DFT results

ZrVC2 (C2/m) (-1.6% uniaxial strain along [100]) was studied in RPBE, where its density of states within about 0.2 eV of the Fermi level equals 0.446 states/eV per atom.
Within DFT (PBE), Y3Fe5Ge (Imma) is found to have a largest spin moment on one atom of 2.340 μB.
MgSrO4 (I422) was studied in DFT (r2SCAN), where its formation energy equals -1.61 eV/atom.
Within DFT (PBEsol), AuSn2Sb2 (Aea2) is found to have a lattice constant a of 6.567 Å, a lattice constant b of 12.07 Å, a lattice constant c of 6.407 Å, a density of 8.869 g/cm³, a mean distance to the nearest neighbour of 2.878 Å and a shortest distance from Au to its first shell of neighbours of 2.874 Å.
Within DFT (PBE), chalcopyrite ZnGeAs2 (I-42d) is found to have a lowest optical phonon at the zone centre (negative if imaginary) of 66.14 cm⁻¹.
HfTi3AlN3 (P-6m2) (uniaxial [11-20] strain of +2%) was studied in PET-OMat-S (machine-learned potential), where its energy relative to the unstrained cell equals 4.356 meV/atom and its uniaxial stress, positive in tension equals 5.738 GPa.
Mg2CdFeO4 (P4/mmm) (P = 5 GPa) was studied in DFT (PBEsol), where its volume equals 11.1 Å³/atom.
Within LAK, YInGaN3 (C2/m) (P = 12 GPa) is found to have a hole mass (harmonic mean over directions) of 0.654 m_e.
fluorite-type NiSi2 was studied in DFT (PBEsol), where its lattice constant a equals 5.388 Å, its density equals 4.878 g/cm³, its mean distance to the nearest neighbour equals 2.333 Å, its shortest distance from Si to its first shell of neighbours equals 2.333 Å and its longest distance from Si to its first shell of neighbours equals 2.333 Å. Experiment gives it a = 5.39 Å (fluorite) and a density of 4.83 g/cm³ (cubic, 298 K).
Within DFT (PBEsol), rocksalt LiCl (under biaxial strain of +1% in the (110) plane) is found to have a density of 2.141 g/cm³, a mean distance to the nearest neighbour of 2.536 Å, a shortest distance from Li to its first shell of neighbours of 2.536 Å, a longest distance from Li to its first shell of neighbours of 2.556 Å and a strain normal to the (110) plane of -0.536 %. In experiments on unstrained LiCl (Fm-3m), the density is 2.07 g/cm³ (theoretical density).
Within SevenNet-l3i5 (machine-learned potential), Sr3MgNb2O9 (P-3m1) (constrained to the Ba3MgNb2O9 lattice) (remark: without LO-TO splitting) is found to have a highest zone-center phonon frequency of 764 cm-1.
Within DFT (PBE), cubic Y2O3 (Ia-3) is found to have a volume of 15.1 Å³/atom. Experimentally, Y2O3 (Ia-3) has a volume of 14.87 Å³/atom (diffraction).